DFT (r2SCAN) predicts that the MgNiIn(0001) surface (space group P6_3/mmc) (non-spin-polarized) has an E_surf of 0.98 J/m2.

r2SCAN+U predicts that MnSiF6 (space group R-3) has a shear modulus of 29 GPa and a Young's modulus (Y) of 63 GPa.

DFT (r2SCAN) predicts that the (110) surface of ZrTaN (space group P4/nmm) has a r2SCAN-calculated energy of nondissociative adsorption of H2 of -0.23 eV.

DFT (r2SCAN) gives La2Cu7Ga3 (space group P2/m) a theoretical band-gap energy of 0.00 eV.

hybrid DFT (HSE06) gives Hf4PdC3 (space group R-3m) an E_form of -0.94 eV per atom.

DFT (r2SCAN) gives HfNb2C2N (space group Immm) a volumetric mass density of 9.70 g/cc, a cohesive energy per atom of 7.58 eV per atom and an electronic density of states at the Fermi level N(EF) of 0.319 per eV per atom.

DFT (r2SCAN) gives ScNiAl2 (space group Cmcm) an E_form of -0.69 eV per atom.

HSE06, as a correction to r2SCAN+U+rVV10 predicts that the trirutile-type Al2TeO6(110) surface has an IP_HSE06 of 9.37 eV and a depth of the HSE06 conduction band minimum below the vacuum level of 5.08 eV.

Experimentally, YTe (Fm-3m) has a volume of 28.57 Å³/atom (diffraction). DFT (r2SCAN) gives rock-salt YTe (space group Fm-3m) an average volume per atom of 29.3 Å³ per atom.

DFT (r2SCAN) predicts that the (001) surface of Ti3CoN (space group Cmcm) has an E_surf of 2.45 J/m2.

r2SCANh predicts that a neutral selenium vacancy (V_Se) in Hg2GeSe4 (space group I-4) (Se-rich limit) has an energy of formation of 1.63 eV.

DFT (r2SCAN) gives SrHf15Ge16 (space group Cm) (no spin) an E_form of -0.63 eV per atom.

the study of a defect in DD-RSH-CAM (with r2SCAN's lattice and size correction) gives copper replacing cadmium (Cu_Cd) in CdBe2Se3 (space group Fdd2) an acceptor charge transition level (CTL) of the defect above EV in DD-RSH-CAM of 1.70 eV and a DD-RSH-CAM depth of the defect's deepest level from the nearer band edge of 1.70 eV.

DFT (r2SCAN) gives ZnBe2Te3 (space group Imm2) an average volume per atom of 24.5 Å³ per atom.

DFT (r2SCAN) predicts that Sc3Te (space group Cmcm) (remark: the magnetic order is undecided) has a magnetization M of 0.24 Bohr magnetons per atom.

DFT (r2SCAN) gives ZnGeF6 (space group R-3) an E_form of -2.65 eV per atom.

r2SCAN+rVV10 predicts that the AsSe2(11-2) surface (space group C2) has an E_surf of 0.37 J/m2.

DFT (r2SCAN) gives orthorhombic Gd2TiO5 a volumetric mass density of 6.60 g/cc, a ΔE vs. competing phases of -33 meV per atom and a cohesive energy per atom of 7.03 eV per atom.

r2SCAN+rVV10 gives TlBiP2S6 (space group P21) an E_form of -0.44 eV per atom.

DFT (r2SCAN) gives Zr3Be2B4 (space group C2/m) a theoretical band-gap energy of 0.00 eV.

r2SCANh predicts that La7InAl7HfO24 (space group Cm) has a theoretical band-gap energy of 1.75 eV.

DFT (r2SCAN) gives the Ta4GaB(102) surface (space group P4/nbm) a work function of 3.79 eV.

r2SCAN+U predicts that Mn16Si15O45(CO3) (space group P1) has an incompressibility of 79 GPa.

DFT (r2SCAN) predicts that CuTe7Se8O32 (space group P1) has an average volume per atom of 15.5 Å³ per atom.

In the lab, ZnSe (F-43m) shows a density of 5.27 g/cm³ (zincblende) and a cohesive energy of 2.58 eV per atom (printed per chemical bond, four bonds per atom pair). DFT (r2SCAN) gives zinc blende ZnSe a volumetric mass density of 5.27 g/cc, a ΔE vs. competing phases of -527 meV per atom and a cohesive energy per atom of 2.85 eV per atom.

DFT (r2SCAN) predicts that CaAl5 (space group P6/mmm) has a magnetization M of 0.00 Bohr magnetons per atom.

r2SCAN+rVV10 predicts that the Ni3B(110) surface (space group Pnma) (non-spin-polarized) has a work function of 5.28 eV.

DFT (r2SCAN) predicts that a hydrogen interstitial (H_i) in ZrPd7As2 (space group I4/mmm) has a H–host binding energy for a single guest atom of -0.46 eV, a relaxation volume of one H interstitial of 3.3 Å³ and a net cell magnetic moment change ΔM for one added H atom of 0.00 Bohr magnetons.

DFT (r2SCAN) gives Nb4NiBi2 (space group I4/mcm) an E_form of -0.08 eV per atom.

HSEsol gives NaPb7Sn8Te16 (space group Cm) (no spin) an E_form of -0.38 eV per atom.

DFT-PBEsol predicts that CaTi63 (space group Fmm2) has a magnetization M of 0.00 Bohr magnetons per atom.

DFT (r2SCAN) predicts that chalcopyrite AgGaTe2 (remark: no self-trapped carrier was found) has an energy gain upon hole self-trapping of 0.00 eV.